Computed values

With PBE, we obtain for trigonal intermetallic SrMg2Bi2 in P-3m1 (with the lattice vectors of CaMg2Bi2) a calculated smallest direct gap of 0.556 eV.

With GW (G₀W₀@PBE), we obtain for tetragonal GaBP2 in P-4m2 a calculated smallest direct gap of 1.433 eV.

Calculations on tetragonal aluminum gallium nitride AlGaN2 in P-4m2 with PBE yield a calculated smallest direct gap of 2.563 eV.

With SCAN, we obtain for orthorhombic barium bromide BaBr2 in Pnma (with the lattice vectors of BaCl2) a calculated smallest direct gap of 4.397 eV.

With GLLB-SC, we obtain for LiF in Fm-3m (at 6 GPa) a calculated smallest direct gap of 15.75 eV. Experimentally, LiF (Fm-3m) at ambient pressure has a band gap of 14.0 eV.

Calculations on the gallium nitride GaN with HSE06@PBE yield a calculated smallest direct gap of 3.197 eV. Experiment gives it a band gap of 3.5 eV (wurtzite).

With r2SCAN, we obtain for C40 CrSi2 a calculated smallest direct gap of 0.786 eV. Measurements on it find a smallest direct gap of 0.67 eV (optical absorption).

Calculations on hexagonal La2O3 in P-3m1 (-0.5% uniaxial strain along [11-20]) with PBEsol yield a calculated smallest direct gap of 3.867 eV. Experimentally, La2O3 (C-form, Ia-3) has an optical gap of 5.6 eV (film, onset of strong absorption, UV absorption edge).

Calculations on rock-salt SrO in Fm-3m with PBEsol yield a calculated smallest direct gap of 3.236 eV. When it is measured, the smallest direct gap is 5.79 eV (NaCl structure, 2 K, at X).

With PBE, we obtain for alpha-GeTe (pressurized to 3 GPa) a calculated smallest direct gap of 0.535 eV.

Calculations on trigonal scandium aluminum nitride ScAl3N4 in P3m1 (with the lattice vectors of GaAl3N4) with PBE0 yield a calculated smallest direct gap of 5.064 eV.

With rSCAN, we obtain for 2H-Si (+2.4% strain along [11-20], no Poisson relaxation) a calculated smallest direct gap of 1.034 eV. In the lab, unstrained Si (diamond, Fd-3m) shows a smallest direct gap of 3.4 eV (approximate).